Simulation summary

| Formula | Space group | System | Functional | Remark | Result | expt. |
|---|---|---|---|---|---|---|
| rock-salt PbS | - | +1.5% biaxial strain in the (001) plane, other dimensions held | WC | - | calculated band-gap energy 0.46 eV | unstrained PbS (Fm-3m): band gap = 0.42 eV (300 K) |
| orthorhombic ordered Mg0.75Zn0.25O | No. 25 | - | r2SCAN | - | calculated band-gap energy 2.43 eV | - |
| rhombohedral Sr3MgSi8 (strontium magnesium silicide) | No. 155 | - | SevenNet-0 (machine-learned potential) | doubtful: it relaxed to a cell whose proportions differ from the given one's by over 8%; without LO-TO splitting | ω_max(Γ) 374 1/cm | - |
| orthorhombic ordered Ta0.5Nb0.5As | No. 44 | - | r2SCAN | - | first-shell Nb bond distance (max.) 2.625 Å | - |
| rhombohedral CrCl3 | - | - | rVV10 | - | crystal density 2.963 g/cm³; mean nearest-neighbour distance 2.365 Å; unit-cell edge length a 5.983 Å; c-axis length 17.17 Å; mean distance between the chromium site and the 6 closest atoms 2.366 Å | a = 5.942, c = 17.333 Å (rhombohedral layered, 225 K, hexagonal setting, single crystal diffraction); CrCl3 (hexagonal): density = 2.87 g/cm³ (298 K) |
| tetragonal TlAlF4 (thallium aluminum fluoride) | No. 140 | -0.75% biaxial strain in the (110) plane | PBEsol | - | volume per atom 13.6 Å³/atom | unstrained TlAlF4 (I4/mcm): volume = 14.11 Å³/atom (diffraction) |
| Ta2MoHg | Fm-3m | at 4 GPa | PBEsol | - | volume per atom 17.2 Å³/atom | - |
| rhombohedral GaP (gallium phosphide) | No. 166 | - | GFN1-xTB (tight binding) | - | volume per atom 23.6 Å³/atom | GaP (F-43m): volume = 20.24 Å³/atom (diffraction) |
| CrCoS2Br2 | - | atomically thin sheet | r2SCAN | - | VBM depth below vacuum 5.98 eV | - |
| orthorhombic Cd3Hg3STe5 | No. 47 | at 1.5 GPa | PBE | - | volume per atom 26.8 Å³/atom | - |
| InGaAs2 | Cm | - | LDA | doubtful | θ_D from the mean sound velocity 280.2 K | - |
| rhombohedral In2B3PSb4 | No. 160 | - | PET-OMat-S (machine-learned potential) | - | volume per atom 22.6 Å³/atom | - |
| monoclinic SnGe3Se2S2 | No. 6 | - | rev-vdW-DF2 | - | reciprocal of the direction-averaged inverse hole effective mass 0.405 m_e | - |
| orthorhombic ScGaAlN3 (scandium gallium aluminum nitride) | No. 44 | -1% biaxial strain in the (001) plane | LDA | - | volume per atom 9.3 Å³/atom | - |
| tetragonal ordered SnS0.5Se0.5 | No. 123 | -0.8% uniaxial strain along [100] | PBE | without LO-TO splitting | ω_max(Γ) 91 1/cm | - |
| trigonal HfWSi (hafnium tungsten silicide) | No. 156 | - | PBEsol | - | θ_D from the mean sound velocity 225.7 K | - |